DFT results

| Formula | Symmetry | Case | Method | Cell volume per atom [A^3/atom] | experimental value |
|---|---|---|---|---|---|
| YSc6InN8 | #12 | +1% (001) biaxial strain | r²SCAN | 12.2 | - |
| VPt3Se5Te3 | #156 | - | rVV10 | 23.6 | - |
| BeHg3SeTe3 | #38 | at a pressure of 1 GPa | GGA-PBEsol | 29.1 | - |
| FePt2Zn | #123 | +2.4% (001) biaxial strain | LDA | 13.5 | - |
| C2H4S2 | #33 | at a pressure of 4.5 GPa | rVV10 | 10.8 | - |
| Cs2ZnSi | Cmcm | -3% biaxial strain in the (001) plane | r²SCAN | 36.8 | - |
| Sc2Pd3ZnSi4 | #115 | - | HISS | 15.8 | - |
| NaMnAsO4 | I-4 | - | HSE | 16.0 | NaMnAsO4 (Pnma): volume 12.76 Å³/atom (diffraction) |
| ilmenite-type MnGeO3 | R-3 | -0.5% biaxial strain in the (0001) plane | rigid-ion Morse (force field) | 10.5 | unstrained MnGeO3 (Pbca): volume 12.07 Å³/atom (diffraction) |
| Hf6NiPt | #200 | - | PET-OMat-S (machine-learned potential) | 19.5 | - |
| Nb3Cr | #194 | - | HSE | 16.7 | - |
| Hg2Sn2AsSb3 | #38 | - | SevenNet-l3i5 (machine-learned potential) | 34.7 | - |